Calculated properties

compound  symmetry  case  method  result  observed
Kr (krypton)  Fm-3m  -  r2SCAN+D3(BJ)  volume 46 Å³ per atom  -
Cu₂SrO₂  I4₁/amd  +3% biaxial strain parallel to (100), zero out-of-plane strain  rigid-ion Morse (force field)  energy relative to the unstrained cell 13.28 meV/atom; mean in-plane stress, positive in tension 4.656 GPa  -
TeAsI  P2₁/m  (100)-plane biaxial strain: +1.2%  LDA  hole mass (harmonic mean over directions) 0.734 m_e  -
Na2MgI4  Cmmm  -  PET-OMAD-S+D3(BJ) (machine-learned potential)  bulk modulus 15 GPa  -
Ag₄Ni₃Ir  R3m  -  GGA-PBEsol  density 11.84 g/cm³; mean distance to the nearest neighbour 2.600 Å; lattice constant a 2.707 Å; lattice constant c 53.00 Å; mean distance from the Ir site to its 12 nearest neighbours 2.778 Å  -
Pb₃FeMn₂  Cmmm  keeping the Mn₂FeSn₃ lattice  LDA  calculated band gap 0.0 eV  -
Ba5YN6  C2/m  -  r²SCAN  density of states within about 0.4 eV of the Fermi level 1.144 states/eV per atom  -
ZrSe₃ (zirconium triselenide)  P2₁/m  (001)-plane biaxial strain: +3%  r2SCAN+D3(BJ)  volume 25 Å³ per atom  unstrained ZrSe3 (P21/m): volume = 23.89 Å³/atom (diffraction)